r2SCAN meta-GGA run on Ce₃Pd₄Si₄ (Immm) finished: largest atomic magnetic moment = 0.91 μ_B, saturation magnetisation μ_0M_s = 0.00 T, absolute DOS spin polarization at EF = 0.00 %, energy of the lowest non-ferromagnetic order relative to the ferromagnetic state = -25 meV per magnetic atom
r2SCAN meta-GGA run on Gd2Ru2In (Immm) (remark: the magnetic order is undecided) finished: largest atomic magnetic moment = 7.12 μ_B, saturation magnetisation μ_0M_s = 1.52 T, absolute DOS spin polarization at EF = 16 %, energy of the lowest non-ferromagnetic order relative to the ferromagnetic state = 6 meV per magnetic atom
r2SCAN meta-GGA run on GdCd₂Sn (I4/mmm) finished: largest atomic magnetic moment = 7.23 μ_B, saturation magnetisation μ_0M_s = 0.00 T, absolute DOS spin polarization at EF = 0.00 %, energy of the lowest non-ferromagnetic order relative to the ferromagnetic state = -6 meV per magnetic atom
r²SCAN+U run on Ca3ZnV4(PO4)8 (C2/m) finished: largest atomic magnetic moment = 0.81 μ_B, saturation magnetisation μ_0M_s = 0.00 T, energy of the lowest non-ferromagnetic order relative to the ferromagnetic state = -2 meV per magnetic atom
r²SCAN+U+rVV10 run on NiGeTeO₆ (P4₂nm) finished: largest atomic magnetic moment = 1.70 μ_B, saturation magnetisation μ_0M_s = 0.00 T, energy of the lowest non-ferromagnetic order relative to the ferromagnetic state = -7 meV per magnetic atom
r2SCAN meta-GGA run on CeIrSi₃ (I4mm) finished: largest atomic magnetic moment = 0.82 μ_B, saturation magnetisation μ_0M_s = 0.00 T, absolute DOS spin polarization at EF = 0.00 %, energy of the lowest non-ferromagnetic order relative to the ferromagnetic state = -8 meV per magnetic atom
r2SCAN meta-GGA run on Sr2F5 (Ibam) (remark: the magnetic order is undecided) finished: largest atomic magnetic moment = 0.35 μ_B, saturation magnetisation μ_0M_s = 0.12 T, absolute DOS spin polarization at EF = 100 %, energy of the lowest non-ferromagnetic order relative to the ferromagnetic state = 0.0 meV per magnetic atom
r²SCAN+rVV10 run on AgFeMo₂O₈ (C2/m) finished: largest atomic magnetic moment = 3.89 μ_B, saturation magnetisation μ_0M_s = 0.00 T, energy of the lowest non-ferromagnetic order relative to the ferromagnetic state = -10 meV per magnetic atom
r²SCAN+rVV10 run on RuIn31P32 (Cmm2) finished: largest atomic magnetic moment = 0.33 μ_B, saturation magnetisation μ_0M_s = 0.00 T, energy of the lowest non-ferromagnetic order relative to the ferromagnetic state = -22 meV per magnetic atom
r²SCAN+rVV10 run on K₃GdBr₃Cl₃ (P2₁) (remark: the magnetic order is undecided) finished: largest atomic magnetic moment = 6.94 μ_B, saturation magnetisation μ_0M_s = 0.25 T, energy of the lowest non-ferromagnetic order relative to the ferromagnetic state = 0.0 meV per magnetic atom
r2SCAN meta-GGA run on Gd2VO4(AsO4) (I-4m2) (remark: the magnetic order is undecided) finished: largest atomic magnetic moment = 6.88 μ_B, saturation magnetisation μ_0M_s = 0.00 T, energy of the lowest non-ferromagnetic order relative to the ferromagnetic state = -1 meV per magnetic atom
r²SCAN+rVV10 run on MnSnI4 (C2/m) finished: largest atomic magnetic moment = 4.55 μ_B, saturation magnetisation μ_0M_s = 0.00 T, energy of the lowest non-ferromagnetic order relative to the ferromagnetic state = -3 meV per magnetic atom
r2SCAN meta-GGA run on cubic BaMoO₃ finished: largest atomic magnetic moment = 0.82 μ_B, saturation magnetisation μ_0M_s = 0.00 T, absolute DOS spin polarization at EF = 0.00 %, energy of the lowest non-ferromagnetic order relative to the ferromagnetic state = -115 meV per magnetic atom
r²SCAN+U run on CaMnSnO₄ (Pmc2₁) finished: largest atomic magnetic moment = 4.21 μ_B, saturation magnetisation μ_0M_s = 0.00 T, energy of the lowest non-ferromagnetic order relative to the ferromagnetic state = -15 meV per magnetic atom
r²SCAN+U run on CuAs₂O₆ (C2/m) finished: largest atomic magnetic moment = 0.78 μ_B, saturation magnetisation μ_0M_s = 0.00 T, energy of the lowest non-ferromagnetic order relative to the ferromagnetic state = -7 meV per magnetic atom
r²SCAN+rVV10 run on Tl₃UF₇ (Cm) (remark: the magnetic order is undecided) finished: largest atomic magnetic moment = 1.64 μ_B, saturation magnetisation μ_0M_s = 0.11 T, energy of the lowest non-ferromagnetic order relative to the ferromagnetic state = 0.0 meV per magnetic atom
r2SCAN meta-GGA run on ThCr2Si2-type NdCo₂P₂ (remark: 4f moments left out; the magnetic order is undecided) finished: largest atomic magnetic moment = 0.87 μ_B, saturation magnetisation μ_0M_s = 0.27 T, absolute DOS spin polarization at EF = 14 %, energy of the lowest non-ferromagnetic order relative to the ferromagnetic state = 0.0 meV per magnetic atom; vs lab value: ordered moment = 2.78 μB (for Nd, 2 K, neutron powder diffraction)
r2SCAN meta-GGA run on ZrNi4Sn (F-43m) (remark: the magnetic order is undecided) finished: largest atomic magnetic moment = 0.21 μ_B, saturation magnetisation μ_0M_s = 0.09 T, absolute DOS spin polarization at EF = 24 %, energy of the lowest non-ferromagnetic order relative to the ferromagnetic state = 3 meV per magnetic atom
r²SCAN+rVV10 run on GdRh3B (Pm-3m) finished: largest atomic magnetic moment = 7.05 μ_B, saturation magnetisation μ_0M_s = 1.02 T, absolute DOS spin polarization at EF = 11 %, energy of the lowest non-ferromagnetic order relative to the ferromagnetic state = 15 meV per magnetic atom; vs lab value: saturation moment per atom = 1.384 μB (cubic perovskite, powder, in a saturating field, SQUID magnetometry)
r2SCAN meta-GGA run on 3R-Pr₅Ni₁₉ (remark: 4f moments left out; the magnetic order is undecided) finished: largest atomic magnetic moment = 0.48 μ_B, saturation magnetisation μ_0M_s = 0.17 T, absolute DOS spin polarization at EF = 36 %, energy of the lowest non-ferromagnetic order relative to the ferromagnetic state = 0.0 meV per magnetic atom
r2SCAN meta-GGA run on Mn₃Co₄Ge (I4/mmm) finished: largest atomic magnetic moment = 3.32 μ_B, saturation magnetisation μ_0M_s = 1.91 T
r2SCAN meta-GGA run on Sr₂NiIrO₆ (I4/m) finished: largest atomic magnetic moment = 1.70 μ_B, saturation magnetisation μ_0M_s = 0.00 T, energy of the lowest non-ferromagnetic order relative to the ferromagnetic state = -9 meV per magnetic atom
DFT (PBEsol) run on TaMn₃ (P3m1) finished: largest atomic magnetic moment = 2.78 μ_B, saturation magnetisation μ_0M_s = 0.00 T, absolute DOS spin polarization at EF = 0.00 %, energy of the lowest non-ferromagnetic order relative to the ferromagnetic state = -63 meV per magnetic atom
r²SCAN+rVV10 run on PdSb₇Te₁₆F₄₈ (P1) (remark: the magnetic order is undecided) finished: largest atomic magnetic moment = 0.13 μ_B, saturation magnetisation μ_0M_s = 0.01 T, energy of the lowest non-ferromagnetic order relative to the ferromagnetic state = 3 meV per magnetic atom
r²SCAN+U run on ZrW₇Si₁₆O₄₈ (C2) (remark: the magnetic order is undecided) finished: largest atomic magnetic moment = 0.92 μ_B, saturation magnetisation μ_0M_s = 0.18 T, energy of the lowest non-ferromagnetic order relative to the ferromagnetic state = 0.0 meV per magnetic atom
r2SCAN meta-GGA run on FeCo₄Al (P4/nmm) finished: largest atomic magnetic moment = 3.02 μ_B, saturation magnetisation μ_0M_s = 1.65 T, absolute DOS spin polarization at EF = 51 %, energy of the lowest non-ferromagnetic order relative to the ferromagnetic state = 104 meV per magnetic atom
r²SCAN+U run on BiIn₁₁W₁₂O₄₈ (Cmmm) (remark: the magnetic order is undecided) finished: largest atomic magnetic moment = 0.45 μ_B, saturation magnetisation μ_0M_s = 0.16 T, energy of the lowest non-ferromagnetic order relative to the ferromagnetic state = 0.0 meV per magnetic atom
r2SCAN meta-GGA run on iron digermanide (I4/mcm) finished: largest atomic magnetic moment = 2.08 μ_B, saturation magnetisation μ_0M_s = 0.00 T, absolute DOS spin polarization at EF = 0.00 %, energy of the lowest non-ferromagnetic order relative to the ferromagnetic state = -68 meV per magnetic atom; vs lab value: ordered moment = 1.2 μB (tetragonal Al2Cu type, for Fe)
PBE0 run on Cu₄Al₇SbO₁₆ (P2/m) (remark: the magnetic order is undecided) finished: largest atomic magnetic moment = 0.74 μ_B, saturation magnetisation μ_0M_s = 0.08 T, energy of the lowest non-ferromagnetic order relative to the ferromagnetic state = 0.0 meV per magnetic atom
r2SCAN meta-GGA run on Ni₆Pt₅ (P1) finished: largest atomic magnetic moment = 0.99 μ_B, saturation magnetisation μ_0M_s = 0.57 T, absolute DOS spin polarization at EF = 57 %, energy of the lowest non-ferromagnetic order relative to the ferromagnetic state = 50 meV per magnetic atom
r2SCAN meta-GGA run on ferric vanadate (Cc) finished: largest atomic magnetic moment = 3.69 μ_B, saturation magnetisation μ_0M_s = 0.00 T, energy of the lowest non-ferromagnetic order relative to the ferromagnetic state = -181 meV per magnetic atom; vs lab value: FeVO4 (P-1): ordered moment = 4.51 μB (for Fe, the largest of three sites, along the ellipse's major axis, at 2 K, by neutron diffraction)
r2SCAN meta-GGA run on Mn₃InC (Pm3̄m) (remark: the magnetic order is undecided) finished: largest atomic magnetic moment = 3.20 μ_B, saturation magnetisation μ_0M_s = 0.00 T, absolute DOS spin polarization at EF = 0.00 %, energy of the lowest non-ferromagnetic order relative to the ferromagnetic state = -1 meV per magnetic atom